compound; symmetry; case; expt.; theory; remark; result
a free-standing (10-10) film of 3 cation layers cut from wurtzite (P63mc) GaN; -; bare; -; PBEsol on r²SCAN+rVV10 geometries; not checked against measurements; "surface energy (mean of both faces) 1.74 J m-2; total energy with respect to the bulk wurtzite structure (space group P63mc) 599.0 meV per cation; abs(E_vac(top face) − E_vac(bottom face)) 0.00 eV"
amorphous TiO2 with 4.1 OH per nm²; -; "bis(ethylcyclopentadienyl)ruthenium adsorbed on a full inhibitor layer of bis(dimethylamino)dimethylsilane (bound by SiMe2(NMe2)2 + H* → SiC4H12N* + C2H7N; 2.0 per nm²), 1.46 nm² cell"; -; transition-state theory on r²SCAN+rVV10; "not checked against measurements; one patch of a glass that a learned potential made; with estimated vibrations"; "activation energy of non-dissociative desorption at 250 °C (Arrhenius) 0.71 eV; log10 of the desorption prefactor of the molecularly adsorbed species in s⁻¹ at 250 °C 18.2; log10 of the molecular desorption rate constant in s⁻¹ at 150 °C 9.8; log10 of the molecular desorption rate constant in s⁻¹ at 250 °C 11.4; log10 of the molecular desorption rate constant in s⁻¹ at 350 °C 12.5"
amorphous HfO2 with 6.7 OH per nm²; -; "reaction [C4H9O3P]H* + MoO2Cl2 → [C4H9O3P]MoOCl2(OH)* at a full inhibitor layer of butylphosphonic acid (bound by BuPO3H2 + OH* → PC4H10O3* + H2O; 3.3 per nm²), less one molecule per cell,, 1.19 nm² cell"; -; rev-vdW-DF2//r²SCAN+rVV10; "not checked against measurements; one patch of a glass that a learned potential made"; "apparent barrier (transition state vs. separated reactants) 0.49 eV; activation barrier from the adsorbed state 1.32 eV; reaction energy from the separated reactants to the adsorbed products -0.68 eV"
F-terminated α-Al2O3(0001) with a bridging F coverage of 15.3 nm⁻²; -; "surface Al atom (bonded to 2 F and 3 O, and to N of the adsorbate; 0.8 Å below the adsorbate-free surface's top heavy atom; one of 2 alike) beside reacted NH (turned into FHN (with F from the slab, on Al)), adsorption density 0.73 nm⁻²"; -; PBEsol ΔSCF on r²SCAN+rVV10 geometries; "its lab check passed, but had no case like this; other products may be lower"; binding energy offset of the aluminum 2p3/2 photoemission peak from the substrate's own peak -0.15 eV
bare W(110) surface; -; "reaction MoCl5 → MoCl4* + Cl* at a full inhibitor layer of trimethylamine (bound by NMe3 → C3H8N* + ½ H2; 3.4 per nm²), lateral cell area 1.48 nm², under 10 Pa of gas"; -; transition-state theory on rev-vdW-DF2//r²SCAN+rVV10; "not checked against measurements; with estimated vibrations"; "Arrhenius activation energy for reaction from the adsorbed state (400 °C) 0.33 eV; lg(k/s⁻¹) for the reaction starting from the adsorbed state, 400 °C 10.7; lg(k_rev/s⁻¹), T = 400 °C 12.9; log10 of forward reaction events per site per second at 400 °C, disregarding the reverse reaction 4.1"
atomic H adsorbed on Al-terminated θ-CuAl2(001) precovered with 2.2 acac per nm²; -; 1.83 nm² cell, acac: acetylacetonate; -; RPBE//rev-vdW-DF2; "the same calculation in rev-vdW-DF2 missed its lab check on clean surfaces; the layer has a lower arrangement that the search missed"; reaction energy of formation from gaseous H2 -0.11 eV
bare Cu(111) vs. a-SiO2 (4.1 OH/nm²); -; "initial uptake of trichloro(cyclopentadienyl)hafnium after the inhibitor acetylacetone (enol) (100 Pa; a layer with a one-molecule gap in each cell wherever it stays), precursor pressure at the surface 10 Pa"; -; transition-state theory on rev-vdW-DF2//r²SCAN+rVV10 (no better than guessing on published processes); "this method missed its lab check on sticking probabilities; first steps on ideal surfaces, not a film's selectivity; one patch of a glass that a learned potential made; the limits are for a further step that takes 1 s or no time; the slab has a lower form; this approach missed its lab check on selectivity; uptake on Cu(111) is rough; uptake on SiO2 may be too low"; "lower bound on the uptake rate on Cu(111) relative to that on SiO2 at 150 °C, as log10 -7.4; lower bound on the uptake rate on Cu(111) relative to that on SiO2 at 250 °C, as log10 -8.1; lower bound on the uptake rate on Cu(111) relative to that on SiO2 at 350 °C, as log10 -8.6; upper limit of the common logarithm of the uptake rate on Cu(111) divided by that on SiO2, 150 °C 2.1; upper limit of the common logarithm of the uptake rate on Cu(111) divided by that on SiO2, 250 °C 2.4; upper limit of the common logarithm of the uptake rate on Cu(111) divided by that on SiO2, 350 °C 2.3"
Al; Fm-3m; Sn on Al's site next to a vacancy of Al, in the lowest form on its migration path; -; PBEsol; this method missed its lab check; defect relaxation volume 5.0 Å³
cluster of 5 ruthenium atoms on the (101) face of α-cristobalite SiO2 bearing 4.9 NH2 groups per square nanometer; -; lowest-energy structure found, unreacted with the surface; -; rev-vdW-DF2; "the same calculation in r2SCAN+rVV10 missed its lab check; may include a change of the surface itself; rests on an intact structure that is metastable against reacting with the surface; the surface is metastable, as it has a lower form"; dissociation energy into adsorbed 3-atom and 2-atom clusters 4.59 eV
amorphous Si3N4 with 4.3×10¹⁴ cm⁻² NH2 and 4.3×10¹⁴ cm⁻² NH; -; "reaction Ta(NtBu)(NMe2)3 → TaC10H27N4* (in which the surface's N-Si bond parts; Ta(NtBu)(NMe2)3 = (tert-butylimido)tris(dimethylamido)tantalum), supercell area of 1.16 nm²"; -; r²SCAN+rVV10; "not checked against measurements; its edge-sharing tetrahedra may be unusually reactive; one patch of a glass that a learned potential made; other bonds change too; the slab has a lower form"; reaction energy from the separated reactants to the adsorbed products -1.62 eV
the product complex of the gas-phase ligand exchange NiCp2 + AlCl3 → NiCpCl + AlCpCl2; -; triplet; -; PBE0-D3(BJ)//ωB97X-D3(BJ); not checked against measurements; H(298 K) − ΣH(free reactants, 298 K) -68.5 kJ/mol
gaseous NiCl2⁺; -; doublet, cation of: nickel dichloride; -; B2GP-PLYP-D3(BJ)//ωB97X-D3(BJ); a ground state's spin is unsure; electronic energy difference E(quartet) − E(doublet) 0.11 eV
SnO2 (tetragonal, P42/mnm) with 4.17% Bi occupancy of the Sn site (1.1×10²¹ cm⁻³); -; neutral dopants in a periodic supercell, undoped r2SCAN lattice parameters, without SOC; -; LAK on r²SCAN geometries; "not checked against measurements; its carriers are neither clearly free nor bound"; "conduction band velocity renormalization v/v_undoped at the nominal Fermi level for one electron per dopant (corrected for Brillouin-zone folding) 0.92; spectral weight of the unfolded conduction band at the level corresponding to one electron per dopant 79 %; relative Bi weight in conduction-band states at the one-electron-per-dopant filling level 2.8 %; conduction-band character from the original atom on the dopant site before substitution, at the one-electron-per-dopant Fermi level 2.3 %"
interstitial H in amorphous In-Ga-Zn oxide (In:Ga:Zn = 2:1:1); -; 171-atom sample no. 7; -; HISS + transition-state theory with r²SCAN prefactors; "a learned potential made the glass; the activation energy is too high, to judge by measurements"; "log10 of the defect diffusivity in cm²/s, charge +1, 100 °C -17.7; log10 of the defect diffusivity in cm²/s, charge +1, 200 °C -14.2; log10 of the defect diffusivity in cm²/s, charge +1, 300 °C -11.9; log10 of the defect diffusivity in cm²/s, charge +1, 400 °C -10.3"
amorphous InGaZnO4; -; "O atom (bonded to 1 In, 1 Ga and 1 Zn; 3.53 Å from the defect) at an O vacancy (charge 0; the missing O was bonded to 1 Ga and 2 Zn; nearest metals Zn at 1.8 Å, Zn at 2.4 Å, Ga at 3.5 Å, Zn at 3.6 Å and Zn at 3.6 Å)"; -; r2SCAN; "such values missed their lab check; a learned potential made the glass; it may ionize in a larger cell; includes a lasting rearrangement of the glass"; "C_Q(¹⁷O) 5.04 MHz; asymmetry parameter η of the electric field gradient tensor 0.38"
polar Pca2₁ phase of ZrO2 with 3.12 cat.% Mg and compensating vacancies on 1.56% of O sites; -; in-plane cell vectors of the polar phase's (111) plane scaled by -1% biaxial strain, own orientation of lowest energy, one special quasi-random Zr31MgO63 cell; -; r2SCAN; not checked against measurements; "shortest cell edge in the pseudocubic setting 5.058 Å; b_pc (a_pc ≤ b_pc ≤ c_pc) 5.090 Å; longest pseudocubic lattice parameter 5.256 Å"
Si-Si bond oxidation step with HO2⁻(aq) for Si(OH)2-Si on a (100)-like edge of a ten-atom cage cluster cut from bulk Si and terminated with H; -; 3 extra explicit H2O, [etchant] = 1 M, multistep oxidation pathway; -; ωB97M-V/C-PCM//B3LYP-D4; this method missed its lab check; "Gibbs energy change ΔG for forming the prereaction complex from the separated reactants at 25 °C -22.4 kJ/mol; Gibbs free energy of the first transition state (Si-O bond formation) relative to the separated reactants at 25 °C 12.9 kJ/mol; ΔG(separated reactants → intermediate adduct) at 25 °C -12.0 kJ/mol; Gibbs free energy of TS2 (Si–O formation, Si–Si and O–O cleavage, H transfer) relative to the separated reactants at 25 °C -6.1 kJ/mol; Gibbs free energy of the product complex relative to the separated reactants at 25 °C -539.0 kJ/mol"
bare (111) slab of bixbyite-phase Y2O3; -; "O atom (in C2H3O2; bonded to C, and to 2 Y of the surface) of reacted acetic acid (split into C2H3O2 (on Y) and H (on O)), adsorption density 0.52 nm⁻²"; -; HSE06 ΔSCF on r²SCAN+rVV10 geometries; "not checked against measurements; other products may be lower"; O 1s core-level shift with respect to C-bound O in gaseous AcOH -1.44 eV
the gas-phase dissociative electron attachment e⁻ + c-C4H3F5 → C4H2F5⁻ (SMILES FC1[CH]C(F)(F)C1(F)F) + H; -; parent molecule: 1,1,2,2,3-pentafluorocyclobutane; -; ωB97M-V//ωB97X-D3(BJ); not checked against measurements; thermochemical threshold E_th(0 K) 1.71 eV
one Ir atom on free-standing monolayer 1T-TiS2 with two S vacancies, one in each face and as close as they can be; -; -; -; r²SCAN+rVV10; "this method missed its lab check; includes a lasting relaxation of the sheet; the empty opening is metastable"; "adsorption energy at the most stable site, relative to the isolated atom (positive = bound) 6.35 eV; ΔE_TS for atom permeation, referenced to the gas-phase atom -5.23 eV; energy at the most stable site relative to bulk Ir 1.23 eV; energy change on moving one Ir atom from the bulk to the transition state for crossing the sheet 2.35 eV; energy of the lowest-energy site referenced to the adatom on the pristine sheet -0.98 eV; ΔE_TS for passing through the sheet (ref. adatom on pristine sheet) 0.14 eV"
Si(111) with a full monolayer of atomic H in atop positions; -; ordered monolayer of the alkyne C14H26 (Si-H* + R-C≡CH → Si-CH=CHR*, R = dodecyl), 2-molecule cell, 5.21 molecules/nm²; -; optB88-vdW on rev-vdW-DF2 geometries; not checked against measurements; reaction energy per molecule relative to the uncoated surface and gas-phase molecules (negative = favorable) -2.85 eV
gaseous Ru(allyl)(cod)⁺; -; singlet, cation of: (allyl)(1,5-cyclooctadiene)ruthenium; -; ωB97X-D3(BJ); -; "q_Hirshfeld(Ru) 0.51 e; Hirshfeld charge of the allyl group 0.14 e; Hirshfeld charge on the 1,5-cyclooctadiene ligand 0.35 e"
first-order saddle point on the gas-phase potential energy surface for WF6 + SiH(OSiH3)3 → WHF5 + SiF(OSiH3)3; -; "singlet path; second reactant: a molecular model of a hydride; surface modeled: silica"; -; ωB97X-D3(BJ); -; "length of the breaking W–F bond 2.07 Å; Mayer bond order of the breaking W–F bond 0.52; length of the breaking Si–H bond 1.64 Å; Mayer bond order of the breaking Si–H bond 0.42; forming W–H bond length 1.81 Å; W–H Mayer bond order (forming bond) 0.51"
hcp Pb; P6_3/mmc; -; a = 3.48, c = 5.59 Å (diffraction); r2SCAN; the lattice has imaginary phonons at 295 K in one or more functionals; "lattice parameter a 3.5046 Å; unit-cell parameter c 5.8273 Å"
*SiH3SiH2SiH2 → *SiH3SiH2 + *SiH2 on the Si-terminated (112) facet of tetragonal-phase MoSi2; -; -; -; rev-vdW-DF2; not checked against measurements; reaction energy with each species adsorbed separately -0.50 eV
rutile TiO2; -; (110) film clamped to the lattice of SnO2, space group Ima2; -; r²SCAN+rVV10; not checked against measurements; "mean distance between titanium and its coordinating neighbours 1.927 Å; minimum first-shell bond length R_min of Ti 1.767 Å; effective coordination number of Ti 4.6; maximum deviation of titanium from its ideal crystallographic position 0.36 Å; maximum deviation of oxygen from its ideal crystallographic position 0.14 Å"
gas-phase electron-impact dissociative ionization (NbF5)2 + e⁻ → NbF5⁺ + NbF5 + 2e⁻; -; -; -; PBE0-D3(BJ)//ωB97X-D3(BJ); not checked against measurements; thermochemical threshold E_th(0 K) 13.93 eV
H-terminated Si(100)-(2×1) (one H per dimer atom) vs. a-SiO2 (4.1 OH/nm²); -; "initial uptake of tricarbonyl(trimethylenemethane)ruthenium after the inhibitor trimethoxy(propyl)silane (100 Pa; a full layer wherever it stays), precursor pressure at the surface 10 Pa"; -; transition-state theory on r²SCAN+rVV10 (no better than guessing on published processes); "this method missed its lab check on sticking probabilities; first steps on ideal surfaces, not a film's selectivity; one patch of a glass that a learned potential made; the reference surface relaxed to a lower form; the slab has a lower form; this approach missed its lab check on selectivity; uptake on H-terminated Si is rough"; log10 relative uptake rate (H-terminated Si vs. SiO2, 150 °C) -10.1
wurtzite AlN with 4.17% Sr and 4.17% Zr on the cation sublattice; -; no applied stress, one SQS realization with cell contents Al44Sr2Zr2N48, uniformly poled (one domain); -; HSE06; the same calculation in r2SCAN+rVV10 missed its lab check; "piezoelectric coefficient d33 7.3 pm/V; piezoelectric coefficient d31 -2.9 pm/V; piezoelectric coefficient d15 -3.3 pm/V; clamped-film piezoelectric coefficient d33,f along c 5.25 pm/V"
bare β-Ga2O3(010); -; reaction GaCl3* + pyridine(g) → GaCl3(py)* (py = pyridine) at a top Ga atom (originally bonded to 3 O), 1.37 nm² cell; -; r²SCAN+rVV10; "not checked against measurements; a state may be metastable; the surface is metastable, as it has a lower form"; reaction energy of the ligand uptake step -0.91 eV
the gas-phase dissociation FeCl2(CO)3⁻ → FeCl(CO)3⁻ + Cl; -; -; -; ωB97M-V//ωB97X-D3(BJ); "not checked against measurements; far from the other functionals"; E_diss at 0 K 3.05 eV
elementary step Si2H6* → SiH3SiH2* + H* on Cl-covered Mo(110) with 5.3 preadsorbed Cl atoms per nm²; -; A = 1.12 nm²; -; harmonic transition-state theory on RPBE//rev-vdW-DF2; "the layer rearranges into a higher form than its reference, and a lower one may exist; an adsorbate has partly split; an adsorbed state may be short-lived"; log10 k_b (s⁻¹ per site, unit coverages) at 300 °C 13.1